The (010) surface of NbPd6Au5 (space group Cmmm) was studied in RPBE, where its surface energy per unit area equals 0.86 J/m².
the GdMnB$_4$ (211) surface (space group #55) was studied in DFT (r2SCAN) (remark: on (211), with the saddle 0.29 eV below the gas), where its kinetic barrier to dissociative adsorption of NH$_3$ gas with the r2SCAN meta-GGA equals 0.00 eV.
Within DFT (r2SCAN), hexagonal trinickel nitride is found to have a shear modulus of 80 GPa and an E-modulus of 213 GPa.
Ca$_2$TaN$_3$ (space group #15) was studied in DFT (r2SCAN), where its shear modulus equals 45 GPa and its E-modulus equals 114 GPa.
In$_2$SbAs (space group #115) was studied in QSGW, where its theoretical bandgap equals 0.28 eV. Experimentally, InAs0.50Sb0.50 (alloy, zinc blende, F-43m) has a band gap of 0.11 eV (film, 5 K, magneto-infrared transmission).
Within DFT (r2SCAN), a neutral vacancy on the Ni sublattice in Y$_3$Ni$_6$Zn$_5$ (space group #71) (Ni-rich chemical potentials) is found to have a formation enthalpy of 1.02 eV.
KPrSiSe$_4$ (space group #4) was studied in DFT (r2SCAN), where its crystallographic density D$_x$ equals 4.21 g/cm3 and its ΔE vs. competing phases equals -43 meV atom⁻¹. Experiment gives KPrSiSe4 (monoclinic) a density of 4.357 g/cm³ (single crystal, calculated from X-ray cell).
Within r2SCAN+rVV10, InSI (indium thioiodide) (space group #59) is found to have a magnetization M of 0.00 Bohr magnetons per atom.